BaAl2Te4 (space group Fddd, no. 70) was studied in r2SCAN+rVV10, where its mass density equals 4.70 g/cm3, its formation energy with respect to competing phases equals 12 meV atom⁻¹ and its cohesion energy equals 3.87 eV per atom. The (11-20) surface of Cu4S3 (space group R-3m, no. 166) was studied in DFT-PBEsol, where its E_surf equals 0.35 J/m^2. NiPd4Pt8Al (space group P4/mbm, no. 127) was studied in DFT-r2SCAN, where its E_form equals -0.24 eV per atom. Within DFT-r2SCAN, the (10-14) surface of KSc(CO3)2 (space group R-3, no. 148) is found to have an E_surf of 0.48 J/m^2. Within DFT-r2SCAN, Li3Sr3MgGa5Al8N16 (space group P1, no. 1) is found to have a magnetization M of 0.00 μB/atom. NaZr3O2N2 (space group R-3m, no. 166) was studied in DFT-r2SCAN, where its bulk elastic modulus equals 158 GPa. Within G0W0@r2SCAN, before the exciton, double perovskite Ba2ScNbO6 (space group Fm-3m) is found to have a calculated Eg (G0W0, no excitonic correction) of 4.64 eV. Within DFT-r2SCAN, hexagonal diamond Si (space group P63/mmc) is found to have a mass density of 2.31 g/cm3, a formation energy with respect to competing phases of 13 meV atom⁻¹ and a cohesion energy of 4.65 eV per atom. When Si (diamond, Fd-3m) is measured, the cohesive energy is 4.66 eV per atom (0 K). When Si (α) is measured, the density is 2.33 g/cm³ (298 K). CaTiO3 (space group R3c, no. 161) was studied in DFT-r2SCAN, where its magnetization M equals 0.00 μB/atom. CsCuZrS3 (space group Cmcm, no. 63) was studied in DFT-r2SCAN, where its volume per atom equals 24.1 Å³ per atom. Within DFT-r2SCAN, InTe (space group R3m, no. 160) is found to have a volume per atom of 37.5 Å³ per atom. As measured, InTe (Fm-3m) has a volume of 29.22 Å³/atom (diffraction). P_S in KYCdSeS2 (space group R3m, no. 160) was studied in r2SCAN+rVV10, against HSE06's band edges, where its dopant acceptor ionization energy EA − EV equals 0.78 eV and its trap depth of the deepest defect level, relative to the nearest band edge equals 0.78 eV. Within DFT-r2SCAN, L12 PtAu3 is found to have a mass density of 19.30 g/cm3, a formation energy with respect to competing phases of 30 meV atom⁻¹, a cohesion energy of 3.96 eV per atom and an electronic DOS g(EF) of 0.40 per eV per atom. Sc2VN3 (space group I4/mmm) was studied in DFT-r2SCAN, where its maximum local magnetic moment equals 1.33 μB, its magnetisation μ0M equals 0.00 T, its absolute spin polarisation at the Fermi level equals 0.00 % and its energy gain of the FM state over the most stable alternative spin configuration equals -121.8 meV per magnetic atom. Zn2InPN4 (space group Pmn2_1, no. 31) was studied in DFT-HSE06, where its magnetization M equals 0.00 μB/atom. Within DFT-r2SCAN, HfTaW2C4 (space group P-3m1, no. 164) is found to have a calculated energy gap of 0.00 eV. CaYAlGeO6 (space group Pc, no. 7) was studied in DFT-HSE06 (remark: without LO-TO splitting), where its highest-frequency Γ mode without LO–TO splitting equals 778 cm-1. Within r2SCAN+rVV10, Sm3Sc(HO2)(SeO4)4(OH)3·4H2O (space group P1, no. 1) is found to have an ε_STH − ε_VBM of 3.00 eV and a self-trapping energy EST of a hole of 1.48 eV. Within DFT-r2SCAN, Zr2N (space group P4/mmm, no. 123) is found to have a volume per atom of 16.0 Å³ per atom. Within r2SCAN+rVV10, the (0001) surface of BiGaO3 (space group R-3, no. 148) is found to have a semilocal ionization energy of 4.65 eV and a depth of the conduction band minimum below the vacuum level in semilocal DFT of 1.40 eV. The (10-14) surface of TiWC2 (space group R-3m, no. 166) (slab: large) was studied in DFT-r2SCAN, where its energy of hydrogen adsorption with the regularized-restored SCAN (r²SCAN) functional equals -0.04 eV. Y6Pd16Ga7 (space group Fm-3m, no. 225) was studied in DFT-r2SCAN, where its rigidity modulus equals 45 GPa and its Young modulus equals 121 GPa. Within DFT-r2SCAN, YNi4As2 (space group P4_2/mnm, no. 136) is found to have a volume per atom of 13.9 Å³ per atom. Within DFT-HSE06, CaTi2O5 (space group Cmmm, no. 65) is found to have an E_form of -3.15 eV per atom. Within DFT-r2SCAN, TiGaGe (space group P4/nmm, no. 129) is found to have a calculated energy gap of 0.00 eV. Within DFT-r2SCAN, C_i in UCo3B2 (space group P6/mmm, no. 191) is found to have a binding energy Eb of one inserted C atom of -1.49 eV, a relaxation volume of one C interstitial of 7.7 Å3 and a change in the cell's net magnetic moment due to a single carbon interstitial of 0.21 μB. La2RuOs3 (space group R-3m, no. 166) was studied in DFT-r2SCAN, where its volume per atom equals 19.2 Å³ per atom. The (100) surface of Zr21S8 (space group I4/m, no. 87) was studied in DFT-r2SCAN, where its E_surf equals 1.56 J/m^2. Within DFT-r2SCAN, Sr3Sb2O (space group P-62m, no. 189) is found to have a volume per atom of 29.3 Å³ per atom. The (110) surface of Ca2NiSi3 (space group C2221) (no spin) was studied in DFT-r2SCAN, where its E_surf equals 0.98 J/m^2. NaInB2N2 (space group P63/mmc) was studied in DFT-r2SCAN, where its volume per atom equals 17.4 Å³ per atom. The (0001) surface of NaHfS2 (space group P63/mmc) was studied in DFT-r2SCAN, where its WF equals 2.34 eV.